Computed values

EAM (force field) predicts that Fe (iron) [Fm-3m] has a volume of 12.2 Å³/atom. Experimentally, Fe (Im-3m) has a volume of 11.76 Å³/atom (298 K, diffraction). GGA-PBEsol predicts that Na2S (sodium sulphide) [P63/mmc] has a volume of 20.5 Å³/atom. When Na2S (Fm-3m) is measured, the volume is 23.39 Å³/atom (diffraction). r²SCAN gives Ti4ZrHfN6 [C2/m] (+1.6% uniaxial deformation along [001]) a volume of 10.4 Å³/atom. GGA-PBE gives TlGaSSe [P4/mmm] a volume of 23.5 Å³/atom. PET-MAD-S 1.6 (machine-learned potential) gives Ta2O5 (tantala) [Pmm2] a volume of 12.4 Å³/atom. Measurements on Ta2O5 (Pmmm) find a volume of 12.73 Å³/atom (diffraction). PET-MAD-S 1.6 (machine-learned potential) predicts that GaAl3As4 [P-3m1] (-1.2% biaxial strain in the (11-20) plane) has a volume of 18.3 Å³/atom. GGA-PBE predicts that Cd2CrO4 [I4/mmm] (at 5 GPa) has a volume of 11.6 Å³/atom. PBE+D3(BJ) predicts that Sn2TaS4Se2 [P-3m1] has a volume of 22.1 Å³/atom.